Simulation summary

[MS2] V₂OTeI₂ (space group P4mm): density of states within about 0.2 eV of the Fermi level = 0.892 states/eV per atom
[LDA] WReTe₄ (space group P6̄m2), under 4.5 GPa pressure: density of states within about 0.2 eV of the Fermi level = 0.636 states/eV per atom
[SCAN] TiCoAl2 (space group R-3m): density of states within about 0.2 eV of the Fermi level = 0.671 states/eV per atom, mean Fermi velocity = 2.791 10⁵ m/s, spin polarisation near the Fermi level = -19.03 %, largest spin moment on one atom = 1.559 μB
[PBE] Ge₂C (space group Imma): density of states within about 0.2 eV of the Fermi level = 0.358 states/eV per atom
[PBE] CrNbO₂S₂ (space group Cmmm): density of states within about 0.2 eV of the Fermi level = 0.396 states/eV per atom, spin polarisation near the Fermi level = 43.18 %, largest spin moment on one atom = 2.647 μB
[PW91] TaMoS₂Se₂ (space group P3m1): density of states within about 0.2 eV of the Fermi level = 0.430 states/eV per atom
[revPBE] Ti₂Mo₃Ni (space group P3m1), under 5 GPa pressure: density of states within about 0.2 eV of the Fermi level = 1.126 states/eV per atom
[PBEsol] ordered Hf₀.₄Zr₀.₄Ti₀.₂N (space group Immm), (010) in-plane biaxial strain of -3%: density of states within about 0.2 eV of the Fermi level = 0.307 states/eV per atom, energy relative to the unstrained cell = 46.59 meV/atom, mean in-plane stress, positive in tension = -23.90 GPa
[PBE] Zr₂NbWC₄ (space group C2/m): density of states within about 0.2 eV of the Fermi level = 0.333 states/eV per atom
[PBEsol] MgGaP₂C₂ (space group Pmm2) (remark: doubtful): density of states within about 0.2 eV of the Fermi level = 0.279 states/eV per atom
[PBE] ZrWC₂ (space group P6̄m2), (0001) in-plane biaxial strain of +2%, no out-of-plane cell relaxation: density of states within about 0.2 eV of the Fermi level = 0.667 states/eV per atom, mean Fermi velocity = 2.894 10⁵ m/s, energy relative to the unstrained cell = 17.91 meV/atom, mean in-plane stress, positive in tension = 11.64 GPa
[PBE] Co₂NiSi₆ (space group I4/mmm): density of states within about 0.2 eV of the Fermi level = 0.240 states/eV per atom
[PBE] C15 CaIr₂ (space group Fd3̄m): density of states within about 0.2 eV of the Fermi level = 0.958 states/eV per atom
[WC] WMoSi (space group P3m1): density of states within about 0.2 eV of the Fermi level = 0.766 states/eV per atom, mean Fermi velocity = 3.301 10⁵ m/s
[LDA] WTi₃N₄ (space group P3̄m1): density of states within about 0.2 eV of the Fermi level = 0.417 states/eV per atom
[PBEsol] In2NSb (space group R3m): density of states within about 0.2 eV of the Fermi level = 0.359 states/eV per atom
[SCAN] Ta₂VMn (space group P2/m), (001) in-plane biaxial strain of +1%: density of states within about 0.2 eV of the Fermi level = 0.926 states/eV per atom, mean Fermi velocity = 3.906 10⁵ m/s
[LDA] PbMoCSn (space group Pmm2): density of states within about 0.2 eV of the Fermi level = 0.588 states/eV per atom, mean Fermi velocity = 3.820 10⁵ m/s
[PBEsol] TaSi₄Ge₅ (space group Cm): density of states within about 0.2 eV of the Fermi level = 0.433 states/eV per atom
[r2SCAN] TiW₂ (space group P3̄m1): density of states within about 0.2 eV of the Fermi level = 0.979 states/eV per atom, mean Fermi velocity = 3.826 10⁵ m/s
[PBE] PdAuSn₂ (space group P3̄m1), ε_[0001] = +1%, uniaxial: density of states within about 0.2 eV of the Fermi level = 0.355 states/eV per atom, mean Fermi velocity = 9.493 10⁵ m/s, energy relative to the unstrained cell = 0.405 meV/atom, uniaxial stress, positive in tension = 0.901 GPa
[AM05] Fe₂AlB₂ MAB phase: density of states within about 0.2 eV of the Fermi level = 0.550 states/eV per atom, spin polarisation near the Fermi level = -11.57 %, largest spin moment on one atom = 1.189 μB; vs experiment: ordered moment = 1 μB (orthorhombic AlFe2B2 type, powder, for Fe, magnetometry)
[LDA] Fe₂Co₅Pt₃ (space group P3m1): density of states within about 0.2 eV of the Fermi level = 1.305 states/eV per atom, spin polarisation near the Fermi level = -38.82 %, largest spin moment on one atom = 2.366 μB
[r2SCAN] Cu2Ag5In3 (space group Pm): density of states within about 0.2 eV of the Fermi level = 0.316 states/eV per atom
[PBE] Ga₄N₃P (space group P3m1), (101̄0) in-plane biaxial strain of -4.5%, no out-of-plane cell relaxation: density of states within about 0.2 eV of the Fermi level = 0.045 states/eV per atom, energy relative to the unstrained cell = 61.90 meV/atom, mean in-plane stress, positive in tension = -17.41 GPa
[PBEsol] ScPb₂PS₆ (space group Fm3̄m), under 2 GPa pressure: density of states within about 0.2 eV of the Fermi level = 0.434 states/eV per atom
[PBEsol] Ag₃Al₅ (space group P4/mmm), (001) in-plane biaxial strain of +3%, no out-of-plane cell relaxation: density of states within about 0.2 eV of the Fermi level = 0.348 states/eV per atom, energy relative to the unstrained cell = 19.13 meV/atom, mean in-plane stress, positive in tension = 5.824 GPa
[PBE] HfTi₂MoSi₄ (space group Pmmm): density of states within about 0.2 eV of the Fermi level = 0.606 states/eV per atom
[PBE] NiAuSn₈ (space group C222), ε_[010] = -0.75%, uniaxial: density of states within about 0.2 eV of the Fermi level = 0.372 states/eV per atom
[optB88-vdW] W₂Mo₅ (space group C2/m): density of states within about 0.2 eV of the Fermi level = 0.579 states/eV per atom
[PBE] B2 ScRu (space group Pm3̄m): density of states within about 0.2 eV of the Fermi level = 0.965 states/eV per atom, mean Fermi velocity = 4.977 10⁵ m/s
[PBEsol] PtCo₂NiB₄ (space group Pm), (100) in-plane biaxial strain of -1.5%: density of states within about 0.2 eV of the Fermi level = 0.525 states/eV per atom, energy relative to the unstrained cell = 4.789 meV/atom, mean in-plane stress, positive in tension = -6.075 GPa